DFT results

According to PET-OMAD-S (machine-learned potential), TiCu2Pt (space group Fm-3m) (remark: without LO-TO splitting) has a highest zone-center phonon frequency of 245 cm-1.

According to DFT-PBEsol, MgZnSe2 (space group R3m) (remark: without LO-TO splitting) has a highest zone-center phonon frequency of 293 cm-1.

At the PET-OMat-S+D3(BJ) (machine-learned potential) level, rock-salt BaS (space group Fm-3m) (+2.4% biaxial strain in the (001) plane) (remark: without LO-TO splitting) shows a highest zone-center phonon frequency of 161 cm-1. Measurements on unstrained BaS (Fm-3m) find a highest zone-centre phonon of 150 cm⁻¹ (infrared reflection TO mode).

According to DFT-PBEsol, TiWMoAl (space group F-43m) (remark: without LO-TO splitting) has a highest zone-center phonon frequency of 337 cm-1.